Calculated properties

With transition-state theory on optB88-vdW//r²SCAN+rVV10, we obtain for 3-hexyne adsorbed on amorphous MoO3 with 4.1 OH per nm² (a model of molybdenum's native oxide) (1.46 nm² cell) (remark: not checked against measurements; one patch of a glass that a learned potential made) an Arrhenius E_des for intact molecular desorption at 250 °C of 0.60 eV, a log10 of the first-order rate constant for molecular desorption in s⁻¹ at 150 °C of 9.6, a log10 of the first-order rate constant for molecular desorption in s⁻¹ at 250 °C of 11.0, a log10 of the first-order rate constant for molecular desorption in s⁻¹ at 350 °C of 11.9 and a log10 of the first-order rate constant for molecular desorption in s⁻¹ at 450 °C of 12.6.
Calculations on substitutional Ge on the Si site at the I3 (T2) (0001) stacking fault in Si (space group P6_3/mmc) (defect charge of 0) with r²SCAN (VASP) yield a QTAIM charge of Ge in the site adjacent to the fault plane of -0.4 e, a d_min(Ge–Si) at the site closest to the fault plane of 2.385 Å, an off-center displacement of Ge at the site closest to the fault plane of 0.00 Å, a net atomic charge of Ge from Bader analysis, far from the fault of -0.4 e, a distance from Ge to its nearest Si neighbor in the bulk-like region far from the fault of 2.387 Å and a distance of the Ge atom from its ideal site in the bulk-like region far from the fault of 0.00 Å.
Calculations on the gas-phase dissociative ionization e⁻ + MoCp(OH) → MoCp + OH⁺ + 2 e⁻ with CCSD(T)//ωB97X-D3(BJ) (remark: not checked against measurements; some of this molecule's thresholds have a large triples correction) yield a thermochemical threshold E_th(0 K) of 18.40 eV.
With DFT (PBEsol), we obtain for NbS (space group P-6m2) a length of lattice vector a of 3.266 Å and a lattice constant c of 3.285 Å. Measurements on it find a = 3.35, c = 3.2 Å (diffraction).
With ωB97M-V//ωB97X-D3(BJ), we obtain for the gas-phase dissociative electron attachment e⁻ + Fe(acac)2 → Fe(acac)⁻ + acac (acac: acetylacetonato) (remark: not checked against measurements) a thermochemical threshold E_th(0 K) of 4.26 eV.
With B3LYP-D4/C-PCM with no outer waters, we obtain for the aqueous species Sr(NH2OH)(H2O)7²⁺ (dodecahedral, singlet, ligand bound by 1 amine N, protonated at O on N; ligand, in any protonation state: hydroxylamine) a length of the O–H bond to the most positive H atom of 0.971 Å, a zero-point vibrational energy (ZPVE) of 539.4 kJ/mol and a coordination number of the Sr center of 8.
With hybrid DFT (HSE06), we obtain for interstitial H in amorphous In-Ga-Zn oxide (In:Ga:Zn = 3:2:1) (remark: a learned potential made the glass; not checked against measurements; some of its traps are shallow in r2SCAN, and may ionise in a larger cell) a SD over sites of E(OH beside 2 trapped e⁻) − E(hydride) at q = -1 of 0.45 eV.
Calculations on Al_i in amorphous Pd80Si20 (largest interstitial voids as initial sites, relaxed, arithmetic mean over sites) with DFT (r2SCAN) (remark: not checked against measurements; a learned potential made the glass) yield an E_sol (ref. bulk Al) of -1.33 eV.
Calculations on gaseous CHF2CN⁺ (doublet, cation of: difluoroacetonitrile) with ωB97X-D3(BJ) yield a spin population from Hirshfeld analysis on the carbon atom carrying no hydrogen of 0.10 and a Hirshfeld spin on N of 0.48.
With rev-vdW-DF2, we obtain for a parallel bilayer of MgCl2 on H-MoTe2 sliding from AbA BcA to AbA CaB stacking (sites labeled bottom to top, uppercase for anions and lowercase for cations, strained to the same lattice parameter) (remark: not checked against measurements; sensitive to the choice of valence shells) an interlayer binding energy (in AbA BcA stacking) of 15.14 meV/Å², a sliding barrier (out of AbA BcA stacking) of 13.57 meV per unit cell, a sliding barrier per area (out of AbA BcA stacking) of 1.237 meV/Å², an energy barrier for sliding out of AbA CaB stacking of 5.52 meV per unit cell and a peak interlayer shear stress (out of AbA BcA stacking) of 267 MPa.
Calculations on a pair made of fluorine replacing oxygen and a silicon-site vacancy (F_O–V_Si) in Si2N2O (space group Cmc2_1) (charge -2, spin 1/2, about C1 symmetry, nucleus: Si with 3 N at 1.63 to 1.79 Å and 1 O at 1.66 Å, 4.46 Å from the atom with the most spin) with hybrid DFT (HSE06) yield a site spin magnetisation (Voronoi-cell integration) of 0.005 electrons, a l = 0 projected spin population in the atom's PAW sphere of 0.001 electrons, a l = 1 component of the spin population in the atom's PAW sphere of 0.002 electrons and an integrated d spin density inside the atomic PAW sphere of 0.002 electrons.
Calculations on H2O + Ga(OH)2(OGaF(OH)(H2O))(H2O) = GaF(OH)2(H2O) + Ga(OH)3(H2O) (aqueous, left to right) (un-ionized molecules at 1 M in pure water, without explicit solvation) with ωB97M-V/C-PCM//B3LYP-D4 (remark: checked against only a few measurements) yield a Gibbs free energy change for the reaction at 25 °C of 42.1 kJ/mol.
Calculations on gaseous Ru(CO)2(PH3) (name: dicarbonyl(phosphine)ruthenium) with ωB97X-D3(BJ) yield a minimum Ru–C distance between central atom and ligand of 1.785 Å, a max. central atom-ligand distance d(Ru-C) of 1.893 Å, a Ru–P distance of 2.344 Å, an angle subtended at Ru by two C atoms of 87 degrees, a C-Ru-P bond angle (min.) of 87 degrees and a θ_max(C–Ru–P) of 174 degrees.
With hybrid DFT (HSE06), we obtain for silicon at an interstitial site (Si_i) in 2H-MoSe2 (remark: a lower state may be missing; a charge may not be stable; this method missed its lab check) a lowest stable net charge of -2 e.
With r²SCAN+rVV10, we obtain for hydroxylated monoclinic HfO2(001) with 7.6 μ-OH per nm², after adsorbing 3.8 HF/nm² (simulation cell with a 1.05 nm² cross-section parallel to the surface) (remark: from a provisional projection) a mean ICOHP for F-Hf pairs where the added F binds to 1 Hf of -5.84 eV and an average covalent bond order ICOBI between F and Hf for newly added F bonded to 1 Hf of 0.65.
Calculations on a single N-for-Se substitution in a freestanding 2H-WSe2 monolayer strained in plane to ε_xx = ε_yy = −2% with r²SCAN+rVV10 yield a stable charge state at midgap Fermi level of -1 e.
Calculations on a silicon-site vacancy (V_Si) in beta-Si3N4 (ground-state configuration in each charge state) with hybrid DFT (HSE06) (remark: the supercell may bias an open shell's anisotropy; not checked against measurements) yield a formation enthalpy change ΔH_f of the defect (q = -1, E_F = E_VBM) at -1.5% hydrostatic volumetric strain of -45 meV, a formation enthalpy change ΔH_f of the defect (q = -1, E_F = E_VBM) at +1.5% hydrostatic volumetric strain of 22 meV, an E_form(ε_biax = -2%) − E_form(ε_biax = 0), (001) plane, q = -1, E_F = E_V of -268 meV, an E_form(ε_biax = +2%) − E_form(ε_biax = 0), (001) plane, q = -1, E_F = E_V of 63 meV, a formation energy at -1% strain under [100] uniaxial stress relative to the unstrained crystal, charge state -1, energetically most favourable orientation, Fermi level at the valence band maximum of -112 meV and a formation energy at +1% strain under [100] uniaxial stress relative to the unstrained crystal, charge state -1, energetically most favourable orientation, Fermi level at the valence band maximum of -64 meV.
Calculations on the gas-phase reaction Zn(OEt)2 → ZnH(OEt) + MeCHO with ωB97M(2)//PBE0-D3(BJ) (remark: not checked against measurements) yield a ΔH^‡(298 K), single step of 146.1 kJ/mol.
With ωB97X-D3(BJ), we obtain for gaseous GeHI2⁺ (singlet, cation of: diiodogermyl radical) a harmonic vibrational frequency of mode 1 of 6 (ascending order) of 79 cm-1, a harmonic vibrational frequency of mode 2 of 6 (ascending order) of 270 cm-1, a harmonic vibrational frequency of mode 3 of 6 (ascending order) of 358 cm-1, a harmonic vibrational frequency of mode 4 of 6 (ascending order) of 424 cm-1, a harmonic vibrational frequency of mode 5 of 6 (ascending order) of 690 cm-1 and a harmonic vibrational frequency of mode 6 of 6 (ascending order) of 2238 cm-1.
Calculations on a Ga atom (bonded to 5 O at 1.87 to 1.97 Å) in amorphous oxide of In and Ga in the atomic ratio 1:5 (no defects, quench #1) with HSE06 on r²SCAN geometries (remark: such values missed their lab check; a learned potential made the glass) yield a gallium-71 quadrupolar coupling C_Q of 10.9 MHz.
Calculations on the reaction HCOOH* → COOH* + H* on Ru(0001) precovered with 1.3 (EtCp) per nm² (1.59 nm² cell) with rev-vdW-DF2 (remark: this method missed its lab check on clean surfaces' barriers; the clean surface's cell may differ in width) yield an E_TS(covered) − E_TS(clean), both relative to the gas phase of 0.01 eV.
Calculations on the Σ13 [001] STGB with a (320) boundary plane in FCC Rh with DFT (PBEsol) (remark: the same calculation in r2SCAN missed its lab check) yield a grain boundary energy per unit area of 1.682 J m-2.
Calculations on an O atom (bonded to 2 In and 1 Ga; 2.84 Å from the defect) at an O vacancy holding two H (charge +2; as one H on metal and a hydroxyl; the missing O was bonded to 1 In and 2 Ga; nearest metals Ga at 1.8 Å, Ga at 1.9 Å, In at 2.4 Å, Ga at 3.4 Å and In at 3.8 Å) in amorphous oxide of In and Ga in the atomic ratio 1:1 with DFT (r2SCAN) (remark: such values missed their lab check; a learned potential made the glass; the sign means little, as η is near 1) yield a NQCC C_Q for ¹⁷O of 4.53 MHz and an asymmetry parameter η of the electric field gradient tensor of 0.97.
Calculations on a C atom (bonded to 3 H and C; one of 2 alike) of intact adsorbed iPrOH on bare Mo(110) (coverage 0.89 per nm²) with PBEsol ΔSCF on r²SCAN+rVV10 geometries (remark: the hole is probably overscreened in this small cell) yield a C 1s core-level binding energy relative to E_F (calibrated against one experimental peak) of 285.44 eV.
With B3LYP-D4/C-PCM, we obtain for the first intermediate in the aqueous cleavage of the Si-F bond of Si(OSiH3)3-F (a cluster model of fluorinated SiO2) by water (helped by NH3) (3 further explicit waters, etchant at 1 mol/L, associative path; at this point: adduct) a r(Si–F_leaving) of 1.725 Å.
Calculations on a Zn atom (bonded to 4 O; 3.91 Å from the defect) at an O vacancy (charge 0; the missing O was bonded to 4 In; nearest metals In at 1.7 Å, In at 1.9 Å, In at 2.1 Å, In at 2.6 Å and Zn at 3.2 Å) in a-InGaZnO (In:Ga:Zn = 5:1:3) with HSE06 on r²SCAN geometries (remark: such values missed their lab check; a learned potential made the glass; it may ionize in a larger cell) yield a ⁶⁷Zn quadrupole coupling C_Q (eQV_zz/h) of 17.1 MHz.
Calculations on HF-induced Si–N scission of Si(OSiH3)2(NH2)-NHSiH3 (SiON cluster model) in water (with 3 extra explicit water molecules and 1 M etchant, via an associative route) with ωB97M-V/SMD//B3LYP-D4 (remark: this method missed its lab check) yield a relative electronic energy of the pre-reactive complex (separated reactants set to zero) of -46.3 kJ/mol, an electronic energy of TS1 (Si–F bond formation) relative to the isolated reactants of -46.9 kJ/mol, an electronic energy of adduct IM1 with respect to the separated reactants of -110.7 kJ/mol, an E_el(TS2, Si–O forming) − E_el(separated reactants) of -66.8 kJ/mol, an E_elec rel. to isolated reactants (2nd intermediate, adduct) of -78.5 kJ/mol and an electronic energy of the third transition state (2 hydrogen transfers) with respect to the isolated reactants of -42.5 kJ/mol.
With DFT (r2SCAN), we obtain for an SnS-type monolayer of SnTe (at +2% biaxial strain, uniform polarization reversal at fixed lattice) (remark: not checked against measurements) a polarization switching barrier of 50.99 meV per 4-atom cell.
With transition-state theory on optB88-vdW//r²SCAN+rVV10, we obtain for the reaction Ru(tmm)(CO)3 → Ru(tmm)(CO)2* + CO (Ru(tmm)(CO)3 = tricarbonyl(trimethylenemethane)ruthenium) at a full inhibitor layer of ethanol (bound by EtOH + OH* → C2H5O* + H2O; 4.7 per nm²) on a-Ta2O5 slab with 4.7 surface OH per nm² (10 Pa gas pressure, 1.27 nm² cell) (remark: not checked against measurements; a surface atom is drawn up, over an unknown barrier; from a constrained structure, not a true saddle; one patch of a glass that a learned potential made; the final products' energy is unknown; the slab has a lower form; with estimated vibrations) a log10 of the net rate per site in s⁻¹ at 150 °C, ignoring competing reactions of -35.5, a log10 of the net rate per site in s⁻¹ at 250 °C, ignoring competing reactions of -28.9 and a log10 of the net rate per site in s⁻¹ at 350 °C, ignoring competing reactions of -24.4.
With optB88-vdW//rev-vdW-DF2, we obtain for an adlayer of tmm on Al-terminated RuAl(100) (1.07 nm² cell, tmm: trimethylenemethane) (remark: not checked against measurements) an average formation energy per adsorbate at a coverage of 0.9 nm⁻², relative to gas-phase CH4 and H2 of 2.43 eV, an average formation energy per adsorbate at a coverage of 1.9 nm⁻², relative to gas-phase CH4 and H2 of 2.38 eV, an average formation energy per adsorbate at a coverage of 2.8 nm⁻², relative to gas-phase CH4 and H2 of 2.40 eV and an average formation energy per adsorbate at a coverage of 3.7 nm⁻², relative to gas-phase CH4 and H2 of 2.89 eV.
With DFT (r2SCAN), we obtain for the 180° domain wall on (11-20) in wurtzite CuBr (the armchair inversion boundary, at -3% biaxial strain across the polar axis) (remark: not checked against measurements) a polarization change across the domain wall of 67.6 μC/cm².
Calculations on the gas-phase dissociation GaH3(SMe2) → GaH3 + Me2S with r²SCAN-D4//ωB97X-D3(BJ) (remark: not checked against measurements) yield a D_0 of 0.84 eV.